When the (310) surface of Th<sub>3</sub>Si<sub>2</sub> (P4/mbm, No. 127) is calculated with r2SCAN, the vacuum work function is 3.3 eV.
When Zr<sub>2</sub>Te (P6<sub>3</sub>/mmc, No. 194) is calculated with r2SCAN, the ρ is 6.99 g cm⁻³, the energy above the convex hull of competing phases is 122 meV per atom, the cohesive energy per atom is 5.17 eV per atom and the DOS(E<sub>F</sub>) is 0.43 per eV per atom.
When Zr<sub>8</sub>Al<sub>3</sub>Fe<sub>4</sub>BiCa<sub>12</sub>Si<sub>4</sub>O<sub>48</sub> (C2, No. 5) is calculated with r²SCAN+U, the total magnetic moment per atom is 0.0 Bohr magnetons per atom.
When Hf<sub>4</sub>ScC<sub>3</sub>N<sub>2</sub> (R-3m, No. 166) is calculated with r2SCAN, the ρ is 11.28 g cm⁻³, the energy above the convex hull of competing phases is 4 meV per atom, the cohesive energy per atom is 7.71 eV per atom and the DOS(E<sub>F</sub>) is 0.14 per eV per atom.
When the (210) surface of ZnBaS<sub>2</sub> (Pnma, No. 62) is calculated with r2SCAN, the E<sub>surf</sub> is 0.6 J m⁻².
We ran r²SCAN+rVV10 on CdGeSbAs (Cc, No. 9) and found that its formation energy is 0.0 eV per atom.
When Ni<sub>3</sub>Sb (Pm-3m, No. 221) is calculated with r2SCAN, the average volume per atom is 13 Å3/atom. In experiments on Ni3Sb (Pmmn), the volume is 13.02 Å³/atom (diffraction).
When RuWTa<sub>3</sub> (Cmcm, No. 63) is calculated with r2SCAN, the compression modulus is 255 GPa.
We ran r²SCAN+rVV10 on barium hexathiohypodiphosphate (Ba<sub>2</sub>P<sub>2</sub>S<sub>6</sub>) (P2<sub>1</sub>/c, No. 14) and found that its calculated direct band gap is 3.55 eV. In the lab, it shows a band gap of 4.3 eV (powder, 295 K, UV-vis diffuse reflectance).
When CdMgPbO<sub>4</sub> (Imma, No. 74) is calculated with HSE06, the calculated direct band gap is 2.03 eV.
We ran r2SCAN on the (010) surface of Hg<sub>5</sub>Gd (Cmmm, No. 65) and found that its NH<sub>3</sub> adsorption energy ΔE<sub>ads</sub> in the molecular state from r2SCAN is -0.22 eV.
We ran r²SCAN+rVV10 on In<sub>7</sub>PtAg<sub>8</sub>Te<sub>8</sub>Se<sub>8</sub> (P1, No. 1) and found that its calculated E<sub>gap</sub> is 0.1 eV.